{"formula": "Si: the Si(001) surface with 2 Cl and 2 H added, structure bbcddf", "xc": "Our DFT code (PBEsol)", "ΔE vs. initial structure [eV]": -1.30}
{"formula": "threefold-coordinated F adjacent to Ti in polar HfO2 at Δμ(O) = −2 eV", "xc": "Our DFT code (r2SCAN, Freysoldt)", "remark": "Fermi level 2 eV below the conduction edge", "ΔEf [eV]": 0.737}
{"formula": "AlLiSe2", "sg": "Pna21", "xc": "r²SCAN", "mean atomic volume [A^3/atom]": 23}
{"formula": "MnO/MgO/Ag(100) under 1.2% compressive strain", "xc": "VASP (PBE+U)", "Φ [eV]": 2.90, "E_ordering [meV]": 37.5, "work of separation W_sep [J m-2]": 0.388}
{"formula": "Ni5Sc3", "sg": "Cmmm", "xc": "r²SCAN", "density ρ [g/cm^3]": 6.34, "formation energy with respect to competing phases [meV/atom]": 122, "atomization energy per atom [eV per atom]": 4.78, "electronic DOS g(EF) [per eV per atom]": 0.52}
{"formula": "Sr2TeCl2", "sg": "P-3m1", "xc": "HSE", "theoretical minimum vertical gap between the valence and conduction bands [eV]": 4.19}
{"formula": "PtLaP", "sg": "P63/mmc", "xc": "r²SCAN", "formation energy [eV per atom]": -1.6}
{"formula": "SiC: 4H-SiC with 2 C and 3 O added, in charge state −1, structure c03971", "xc": "r²SCAN", "ΔE vs. initial structure [eV]": 0.50}
{"formula": "1T-Sc2CCl2", "xc": "G0W0@r2SCAN", "minimum direct gap from r²SCAN-based G₀W₀ [eV]": 2.28, "G₀W₀/r²SCAN gap difference Eg(direct) − Eg(fundamental) [eV]": 0.27}
{"formula": "Al2ZnS4", "sg": "P21", "xc": "r²SCAN", "mean atomic volume [A^3/atom]": 21, "observed": "Al2ZnS4 (Fd-3m): volume = 17.88 Å³/atom (diffraction)"}
{"formula": "BOF", "sg": "Pmn21", "xc": "r2SCAN+D4", "theoretical minimum vertical gap between the valence and conduction bands [eV]": 9.89}
{"formula": "Y2WO6", "sg": "P-421m", "case": "element: O, temperature: 1200, vacancies: 2", "xc": "PET-MAD corrected by r2SCAN, by classical dynamics", "remark": "an upper limit", "base-10 logarithm of the oxygen tracer diffusivity D* (or its upper bound) at 1200 K and 2% vacancies on the O sublattice, by MD using a DFT-corrected machine-learning potential [cm²/s]": -6.64, "base-10 logarithm of the partial ionic conductivity of oxygen at 1200 K with 2% of O sites unoccupied (value or upper bound) [log₁₀ of S/cm]": -1.84}
{"formula": "SnCdNi2La4", "sg": "Pmc21", "xc": "r²SCAN", "density ρ [g/cm^3]": 6.64, "formation energy with respect to competing phases [meV/atom]": 28, "atomization energy per atom [eV per atom]": 4.15, "electronic DOS g(EF) [per eV per atom]": 0.85}
{"formula": "HfSc2O4I2", "sg": "P-3m1", "xc": "HSE", "theoretical band gap Eg [eV]": 2.7}
{"formula": "Y3CNF2", "sg": "P21/m", "xc": "r²SCAN", "mean atomic volume [A^3/atom]": 15}
{"formula": "Pd2RbGe2", "sg": "I4/mmm", "case": "(001)-oriented surface", "xc": "r²SCAN", "surface energy [J m-2]": 0.3}
{"formula": "Ge, doped with 10^20.18 cm⁻³ Ga, grown at 600 °C", "xc": "Our DFT code (r2SCAN)", "log10 p (cm^-3)": 20.18, "dopant supersaturation [eV]": -0.404}
{"formula": "Pt(100)/MgO/NiO heterostructure at a strain of +1.5%", "xc": "VASP (PBE+U)", "Φ [eV]": 4.13, "E_ordering [meV]": 56.4, "work of separation W_sep [J m-2]": 0.662}
{"formula": "Sc4O4SeS", "sg": "P-3m1", "xc": "r2SCAN+rVV10", "theoretical band gap Eg [eV]": 1.4}
{"formula": "Al2MgSe4", "sg": "I-4", "xc": "r2SCAN+rVV10", "mean atomic volume [A^3/atom]": 25}
{"formula": "LuNaO2", "sg": "P63/mmc", "xc": "r²SCAN", "density ρ [g/cm^3]": 7.21, "formation energy with respect to competing phases [meV/atom]": 25, "atomization energy per atom [eV per atom]": 5.81}
{"formula": "Tl2TeI4", "sg": "I4/mmm", "case": "(101)-oriented surface", "xc": "band alignment in G0W0 (on r2SCAN's bands)", "E_vac − E_VBM at the G0W0 level [eV]": 6.34, "G0W0 electron affinity of the most stable surface [eV]": 3.99}
{"formula": "Mo2TiB6", "sg": "R-3m", "xc": "r²SCAN", "theoretical band gap Eg [eV]": 0.0}
{"formula": "crystal of GaAs with zinc doping of 10^18.1 per cm³, thermally annealed at 500 °C following 750 °C growth at anion share 0.2 under hydrogen at 10^−2 bar", "xc": "VASP (PBEsol with hybrid band edges)", "log10 p (cm^-3)": 18.04, "acceptor ionization energy [eV]": 0.0223, "log10 of the compensating charge concentration in cm⁻³": 12.9, "dopant supersaturation [eV]": -0.516}
{"formula": "BiICl2", "sg": "P-1", "xc": "DD-RSH-CAM with spin-orbit coupling", "theoretical band gap Eg [eV]": 3.2}
{"formula": "Bi2Ca3Cl12", "sg": "P312", "xc": "an optimally tuned hybrid (PBE-based)", "tuned short-range Hartree–Fock exchange fraction [%]": 41.4, "position variance ⟨r²⟩ − ⟨r⟩² of the tuning Wannier function [Å²]": 1.34}
{"formula": "GdLi3Sb2", "sg": "P-3m1", "xc": "r²SCAN", "density ρ [g/cm^3]": 5.39, "formation energy with respect to competing phases [meV/atom]": -18, "atomization energy per atom [eV per atom]": 3.27}
{"formula": "PaCsO3", "sg": "Pm-3m", "xc": "HSE", "theoretical minimum vertical gap between the valence and conduction bands [eV]": 4.93}
{"formula": "Al2O3: the α-Al2O3(0001) surface with 1 Cl, 1 F and 2 H added, and 1 O removed, structure b498be", "xc": "r²SCAN", "ΔE vs. initial structure [eV]": -0.21}
{"formula": "RuLaSi3", "sg": "I4mm", "case": "(100)-oriented surface", "xc": "r²SCAN", "work function φ [eV]": 4.0}
{"formula": "GeOF2", "sg": "P21/c", "xc": "r2SCAN+rVV10", "net spin moment [μ_B/atom]": 0.0}
{"formula": "ZnPtBa", "sg": "Pnma", "xc": "r2SCAN+rVV10", "theoretical band gap Eg [eV]": 0.0}